{"formula": "B2 CuTi", "sg": "No. 221", "case": "started as CsCl type", "xc": "EAM (force field)", "volume [Å³ per atom]": 14.7, "experiment": "CuTi (P4/mmm): volume 14.08 Å³/atom (diffraction)"}